{"compound": "Bi₂SbAsS₄I₄", "space_group": "Pm, monoclinic", "method": "PBE+D3(BJ)", "remark": "doubtful: the cell and its end members may not have kept one structure", "energy of mixing from BiSbS2I2 and BiAsS2I2 in the Pmc21 structure [meV/atom]": 0.703}
{"compound": "CSi₅", "space_group": "C2/m, monoclinic", "method": "MACE-MPA-0 (machine-learned potential)", "formation energy [eV per atom]": 0.22}
{"compound": "α-WO₃ (1 0 0)", "space_group": "P4/ncc, tetragonal", "system": "5.3 Å slab", "method": "GGA-PBEsol", "surface energy [J/m²]": 0.93}
{"compound": "chalcopyrite CuAlS2", "space_group": "I-42d", "system": "(110) surface, 9.4 Å film", "method": "GGA-PBE", "ionization potential [eV]": 5.55}
{"compound": "ordered GeS₀.₂₅Se₀.₇₅", "space_group": "Pmc2₁, orthorhombic", "method": "HSE06@PBE", "calculated smallest direct gap [eV]": 1.299}
{"compound": "GaLiNa₂As₂", "space_group": "Cmce, orthorhombic", "system": "point defect Si_As (site 1 of 2), 1 in every 8 substituted", "method": "GGA-PBE", "remark": "doubtful: the moment doesn't fit the electron count, so bands are partly filled on this k-mesh", "net spin moment of the cell [μB]": 0.677, "largest spin moment on one atom [μB]": 0.094}
{"compound": "alpha-GeSe", "space_group": "Pnma, orthorhombic", "system": "2D slab, 1-layer-thick film", "method": "rev-vdW-DF2", "remark": "doubtful", "cleavage energy [J/m²]": 0.46}
{"compound": "MgZn2O3", "space_group": "I-4m2", "system": "neutral O vacancy (next to 4 Zn), under -2.4% of biaxial strain in the (001) plane, 30-atom cell", "method": "GGA-PBEsol", "calculated widest gap near the Fermi level [eV]": 2.311, "calculated gap between filled and empty levels [eV]": 2.311, "experimental value": "MgZn2O3 (alloy, P63mc): band gap = 3.99 eV (film, optical transmission)"}
{"compound": "ordered Sc₀.₇₅Al₀.₂₅N", "space_group": "I4/mmm, tetragonal", "system": "point defect S_N (next to 1 Al and 5 Sc), 1 in every 16 substituted", "method": "GGA-PBE", "lattice constant a [Å]": 4.542, "lattice constant c [Å]": 8.816, "mean distance from the doped site to its 6 nearest neighbours [Å]": 2.415, "change in volume per atom [%]": 4.415}
{"compound": "SnBaGe₂", "space_group": "Cmcm, orthorhombic", "method": "PET-OMAD-S (machine-learned potential)", "formation energy [eV per atom]": -0.42}
{"compound": "CsNC (0 1 0)", "space_group": "Amm2, orthorhombic", "system": "14.4 Å slab", "method": "HSE", "calculated smallest direct gap [eV]": 6.260}
{"compound": "Sn₂AsPCl₂", "space_group": "Pm, monoclinic", "system": "2D slab, 2L", "method": "r2SCAN+D3(BJ)", "remark": "doubtful", "electron affinity [eV]": 4.06}